[hybrid DFT (HSE06)] TaNiAl (F-43m): calculated direct gap E_g^dir = 0.21 eV
[r²SCAN+rVV10] vacancy-ordered double perovskite cesium hexaiodohafnate: average volume per atom = 43 Å³ per atom [experiment: volume 43.46 Å³/atom (diffraction)]
[r²SCAN+rVV10] As4BeGe2Hg (I-4, no. 82): G-modulus = 42 GPa, modulus of elasticity = 106 GPa
[DFT (r2SCAN)] hafnium germanate (I41/amd, no. 141): hydrogenic donor binding energy = 48.1 meV, effective donor Bohr radius a_D = 10.9 angstrom, static permittivity ε_s in the screened Coulomb potential of a point charge = 13.6
[DFT (r2SCAN)] Th3Pd20Ge6 (Fm-3m): average volume per atom = 17 Å³ per atom
[DFT (r2SCAN)] Co-Ni compound CoNi3 (Cmmm, no. 65): maximum magnetic moment on an individual atom = 1.98 μB, magnetization = 1.12 T, absolute spin polarisation at the Fermi level = 72 %, min(E_non-FM) − E_FM = 82 meV per magnetic atom [experiment: CoNi3 (alloy, Fm-3m): ordered moment 1.9 μB (for Co, neutron diffuse scattering); CoNi3 (Fm-3m): saturation moment per atom 0.9 μB (extrapolated to 0 K and infinite field, magnetic induction)]
[DFT (LDA)] As6SSi5Ta7 (P-4m2, no. 115): calculated density = 10.56 g/cm^3, formation energy with respect to competing phases = 36 meV/atom, DOS(E_F) = 0.24 per eV per atom
[hybrid DFT (HSE06)] BrPZn2 (I-42d, no. 122): average volume per atom = 24 Å³ per atom
[r²SCAN+rVV10] niobium palladium telluride (NbPdTe4) (P4/mcc, no. 124): average volume per atom = 25 Å³ per atom
[hybrid DFT (HSE06)] lead gallium fluoride (PbGaF7) (Imma, no. 74): calculated VBM–CBM gap = 5.2 eV
[DFT (r2SCAN)] chromium manganese carbide (Cr2MnC2) (Cmcm, no. 63): enthalpy of formation = 0.0 eV/atom
[hybrid DFT (HSE06)] gadolinium copper oxide (GdCuO3) (R-3c, no. 167): average volume per atom = 11 Å³ per atom